With DFT (PBEsol), we obtain for GaAl3N4 (space group P-4m2, No. 115) a Debye characteristic temperature from elastic data of 805.3 K. Calculations on YScN2 (space group P3m1) with DFT (PBEsol) yield a Debye characteristic temperature from elastic data of 457.6 K. With DFT (PBEsol), we obtain for wolframite-type ScTaO4 a Debye characteristic temperature from elastic data of 483.2 K. With r2SCAN meta-GGA, we obtain for TaMoN2 (space group P-6m2, No. 187) a Debye characteristic temperature from elastic data of 606.3 K. As measured, Ca (Fm-3m) has a Debye temperature of 230 K (compiled low-temperature limit). With AM05, we obtain for fcc Ca a Debye characteristic temperature from elastic data of 220.7 K. Measurements on Mg (P63/mmc) find a Debye temperature of 396 K (hcp, 0 K, calorimetric). Calculations on alpha-Mg with DFT (PBEsol) yield a Debye characteristic temperature from elastic data of 394.2 K. In experiments on Al (Fm-3m), the Debye temperature is 394 K (moderate-temperature value). Calculations on Al with AM05 yield a Debye characteristic temperature from elastic data of 487.4 K. Calculations on Sr3PbTe4 (space group Pm-3m, No. 221) with PET-OMAD-S (machine-learned potential) yield a Debye characteristic temperature from elastic data of 187.6 K. In experiments on Ti (P63/mmc), the Debye temperature is 430 K (approximate). With r2SCAN meta-GGA, we obtain for alpha-Ti (space group P63/mmc) a Debye characteristic temperature from elastic data of 436.4 K. With DFT (PBEsol), we obtain for LaGa2 (space group P6/mmm, No. 191) a Debye characteristic temperature from elastic data of 335.4 K. When AuGa2 (Fm-3m) is measured, the Debye temperature is 192 K (calorimetric, specific heat at 1.4-4.2 K). With r2SCAN meta-GGA, we obtain for AuGa2 (space group Fm-3m, No. 225) a Debye characteristic temperature from elastic data of 173.1 K. With DFT (PBEsol), we obtain for GaInAs2 (space group R-3m, No. 166) a Debye characteristic temperature from elastic data of 233.2 K.